DFT (PBEsol) run on monoclinic Cu2HgSnSe3Te [Cm], -1% (010) biaxial strain finished: average DOS within approximately ±0.2 eV of the Fermi level = 0.091 states/eV per atom, energy relative to the unstrained structure = 1.492 meV/atom, mean in-plane normal stress in the tension-positive convention = -0.934 GPa
HISS run on Rb3LuBr6 [R-3] finished: G_VRH = 4.57 GPa, aggregate Young's modulus Y (VRH) = 12.16 GPa, elastic modulus C11 = 21.82 GPa, elastic modulus C12 = 11.41 GPa, elastic modulus C13 = 7.66 GPa, elastic modulus C33 = 14.78 GPa
PET-OMat-S+D3(BJ) (machine-learned potential) run on trigonal ZrSn2S5Se [P3m1], (0001) plane strained biaxially by +1.6%, remaining dimensions unchanged (remark: without LO-TO splitting) finished: highest-frequency Γ mode without LO–TO splitting = 337 cm^-1
DFT (r2SCAN) run on Al2AsSb [P4/nmm] finished: density ρ = 4.851 g/cm³, mean nearest-neighbour distance = 2.709 Å, lattice constant a = 5.362 Å, c = 5.969 Å, mean bond length between the Al site and its 6 nearest neighbours = 2.828 Å
SevenNet-0 (machine-learned potential) run on orthorhombic BaPtAu4 [Cmmm], at a pressure of 1 GPa finished: lowest ω_opt(Γ) (< 0 if imaginary) = 21.66 cm^-1
DFT (PBEsol) run on rhombohedral Ga3Al2PAs4 [R3m], same cell size and shape as In3Al2PAs4 (remark: without LO-TO splitting) finished: highest-frequency Γ mode without LO–TO splitting = 325 cm^-1
DFT (PBEsol) run on cubic TaAlCu4 [F-43m] finished: lowest ω_opt(Γ) (< 0 if imaginary) = 66.09 cm^-1
HLE16 run on NaBaSF [P4/nmm] finished: orientationally averaged electronic relative permittivity εr,∞ = 3.043, orientationally averaged refractive index in the long-wavelength limit = 1.744, double refraction (ne − no) = -0.086
Stillinger-Weber (force field) run on Hg2Zn3S3Se2 [R3m] finished: G_VRH = 25.76 GPa, aggregate Young's modulus Y (VRH) = 69.19 GPa, elastic modulus C11 = 103.5 GPa, elastic modulus C12 = 55.72 GPa, elastic modulus C13 = 55.24 GPa, elastic modulus C33 = 123.7 GPa
DFT (r2SCAN) run on tetragonal NaZn2AlO4 [I-42m] finished: density ρ = 4.315 g/cm³, mean nearest-neighbour distance = 1.881 Å, lattice constant a = 4.832 Å, c = 8.068 Å, mean bond length between the Na site and its 4 nearest neighbours = 2.238 Å
PET-MAD-S 1.6 (machine-learned potential) run on rhombohedral Y2Se3 [R-3c], same cell size and shape as Sc2Se3 (remark: without LO-TO splitting) finished: highest-frequency Γ mode without LO–TO splitting = 270 cm^-1
hybrid DFT (HSE06) run on CrB-type NbB [Cmcm], shear strain of +3% between the [001] and [010] directions (remark: without LO-TO splitting) finished: highest-frequency Γ mode without LO–TO splitting = 633 cm^-1
DFT (r2SCAN) run on Cd4SnTe5 [I4/mmm] (remark: without LO-TO splitting) finished: highest-frequency Γ mode without LO–TO splitting = 124 cm^-1
r2SCAN+SOC run on tetragonal TiW2Pt2Al3 [P4mm] finished: average DOS within approximately ±0.2 eV of the Fermi level = 0.445 states/eV per atom
hybrid DFT (HSE06) run on trigonal Pb2In2STe4 [P-3m1] finished: calculated direct gap Eg,dir = 0.907 eV
PET-OMat-S+D3(BJ) (machine-learned potential) run on orthorhombic Li3NbV2Co3Al3 [Imm2] finished: isotropic aggregate VS = 4.186 km/s, Debye temperature from elastic constants = 604.6 K
DFT (PBEsol) run on trigonal Rb2SnCl6 [P-3m1] finished: static εr = 7.9
DFT (r2SCAN) run on monoclinic Ti2MoZr6N3 [C2/m], uniaxial strain ε = -1% along [010] finished: maximum first-shell bond length around molybdenum = 2.066 Å, average transverse strain = 0.278 %
hybrid DFT (HSE06) run on sperrylite (PtAs2) finished: calculated VBM–CBM gap = 0.68 eV [experiment: band gap = 0.55 eV]
DFT (PBEsol) run on TlAlF4 [P4/mmm] finished: lowest ω_opt(Γ) (< 0 if imaginary) = 12.20 cm^-1
PET-OMat-S (machine-learned potential) run on orthorhombic MnAlSi [Pnma] finished: atomic volume = 12.1 A^3/atom
DFT (PBEsol) run on trigonal CdZnSSe [P3m1] finished: calculated VBM–CBM gap = 0.80 eV [experiment: Cd0.5Zn0.5S0.5Se0.5 (wurtzite, P63mc): band gap = 2.43 eV (film, 300 K, optical transmission)]
rMS-RPBEl run on trigonal InGaAsBi [P3m1] finished: ΔHf = -0.10 eV per atom
DFT (PBEsol) run on monoclinic LaLuY2O6 [Pm], uniaxial strain ε = +1% along [100] finished: static εr = 21.1
vdW-DF2 run on tetragonal Mo2Rh [I4/mmm] finished: atomic volume = 16.3 A^3/atom
DFT (LDA) run on orthorhombic Hf2Zr2CN3 [Pmmm] finished: average DOS within approximately ±0.2 eV of the Fermi level = 0.299 states/eV per atom
PET-OMat-S (machine-learned potential) run on trigonal Co2AlSi2 [P-3m1], (10-10) plane strained biaxially by +1.5%, remaining dimensions unchanged finished: energy relative to the unstrained structure = 7.096 meV/atom, mean in-plane normal stress in the tension-positive convention = 5.930 GPa
DFT (PBEsol) run on rhombohedral BiInS2 [R3m] finished: Debye temperature from elastic constants = 174.3 K
optB88-vdW run on trigonal In2SnSTe2 [P3m1] finished: atomic volume = 29.5 A^3/atom
r2SCAN+SOC run on tetragonal SrGaN [P4/nmm] finished: average DOS within approximately ±0.2 eV of the Fermi level = 0.163 states/eV per atom
DFT (PBEsol) run on cubic FeRuRhGe [F-43m] finished: average DOS within approximately ±0.2 eV of the Fermi level = 0.817 states/eV per atom, mean Fermi velocity ⟨vF⟩ = 2.006 10⁵ m/s, degree of spin polarisation around EF = -72.17 %, G_VRH = 91.28 GPa, aggregate Young's modulus Y (VRH) = 242.8 GPa, elastic modulus C11 = 333.2 GPa
DFT (r2SCAN) run on tetragonal Na2TlAsSe4 [I-42m] (remark: without LO-TO splitting) finished: highest-frequency Γ mode without LO–TO splitting = 286 cm^-1